Simulation summary

PBEsol run on Ni3Pt3Fe2 [Pmm2], (001) in-plane biaxial strain of +0.8% finished: cell volume per atom = 12.7 Å³ per atom
MACE-MPA-0 (machine-learned potential) run on B4 MgO, uniaxially strained by +0.8% along [11-20] finished: cell volume per atom = 12.1 Å³ per atom; vs experiment: unstrained MgO (Fm-3m): volume 9.34 Å³/atom (diffraction)
PBE+U run on Sr2LaFe4O8 [Cmmm] finished: cell volume per atom = 14.4 Å³ per atom
PBE run on AlIn3N4 [P-43m] finished: cell volume per atom = 14.5 Å³ per atom
MACE-MPA-0 (machine-learned potential) run on Ag2MnSnS4 [I-42m], +2% biaxial strain in the (001) plane finished: cell volume per atom = 24.1 Å³ per atom
PBEsol run on La2Li2Si2Ge [Cmc2_1] finished: cell volume per atom = 20.6 Å³ per atom
r2SCAN run on D019 GaTi3 [P6_3/mmc], uniaxially strained by +0.75% along [11-20] finished: cell volume per atom = 16.2 Å³ per atom; vs experiment: unstrained GaTi3 (P63/mmc): volume 16.54 Å³/atom (diffraction)
LDA run on Ba3W2O9 [R-3c] finished: cell volume per atom = 14.2 Å³ per atom; vs experiment: volume 14.80 Å³/atom (diffraction)
GFN1-xTB (tight binding) run on TaMoW2Se8 [P3m1], external pressure of 4 GPa finished: cell volume per atom = 17.8 Å³ per atom
r2SCAN+rVV10 run on zincblende SiGe [F-43m] finished: cell volume per atom = 21.3 Å³ per atom
PET-OMat-S+D3(BJ) (machine-learned potential) run on GaInSeTe [R3m], (0001) in-plane biaxial strain of -2.4% finished: cell volume per atom = 28.5 Å³ per atom
PBEsol run on Ni3Ru3Fe2 [Pmmm] finished: cell volume per atom = 11.7 Å³ per atom
MEAM (force field) run on MnFeCo3Ni3 [P4mm], +1.5% uniaxial strain along [001] finished: cell volume per atom = 11.3 Å³ per atom
LDA run on Co6ZrGe6 [P6/mmm] finished: cell volume per atom = 12.5 Å³ per atom; vs experiment: volume 13.32 Å³/atom (diffraction)
MACE-MPA-0 (machine-learned potential) run on GaInO3 [R-3] finished: cell volume per atom = 11.5 Å³ per atom; vs experiment: GaInO3 (P63/mmc): volume 11.42 Å³/atom (diffraction)
PBE run on MnCdTe2 [Cm] finished: cell volume per atom = 33.9 Å³ per atom
PET-OMat-S (machine-learned potential) run on SiC [P3m1], uniaxially strained by +3% along [0001] finished: cell volume per atom = 10.8 Å³ per atom; vs experiment: unstrained SiC (R3m): volume 10.34 Å³/atom (diffraction)
optB88-vdW run on MgCN2 [R-3m] finished: cell volume per atom = 11.2 Å³ per atom
MACE-MPA-0+D3(BJ) (machine-learned potential) run on PbSrZr2O6 [Pmm2] finished: cell volume per atom = 14.8 Å³ per atom
LDA run on AlGa2PAs2 [I-4m2] finished: cell volume per atom = 21.6 Å³ per atom
PBEsol run on In5IrLa [P4/mmm], (001) in-plane biaxial strain of -0.8% finished: cell volume per atom = 23.3 Å³ per atom
r2SCAN run on TiZr2SiO8 [Cmmm] finished: cell volume per atom = 10.9 Å³ per atom
PBE run on InGa2N3 [Imm2] finished: cell volume per atom = 13.1 Å³ per atom
PET-OMat-S (machine-learned potential) run on GaTh [R-3m] (remark: doubtful: it relaxed to a cell whose proportions differ from the given one's by over 8%) finished: cell volume per atom = 28.1 Å³ per atom; vs experiment: GaTh (Pnma): volume 25.58 Å³/atom (diffraction)